Simulation summary

Compound & Space group & System & measured & Theory & Computed band gap [eV] \\
\hline
Se & R-3 & - & band gap = 1.9 eV (rhombohedral (Se6 rings)) & rev-vdW-DF2 & 0.88 \\
MgCdO$_{2}$ & P3m1, trigonal & constrained to the MgZnO$_{2}$ lattice & - & HSEsol & 2.33 \\
HfTa & Cmmm, orthorhombic & - & - & r2SCAN+SOC & 0.00 \\
1T-TiTe2 & P-3m1 & +2.4% uniaxial strain along [1-100] & unstrained TiTe2 (P-3m1): band gap = 0 eV (metallic, no gap) & MS2 & 0.00 \\
Mn$_{2}$Cu$_{2}$GeSb & Pmm2, orthorhombic & +1% (100) biaxial strain & - & PBEsol & 0.00 \\
MgCdSn2O6 & R3 & - & - & rSCAN & 2.34 \\
GaN & P$\bar{6}$m2, hexagonal & - & GaN (phase not stated): band gap = 3.5 eV (1.6 K) & r2SCAN+rVV10 & 1.73 \\
Zr$_{3}$S$_{2}$Se$_{4}$ & - & isolated sheet & - & HSE06 & 1.34 \\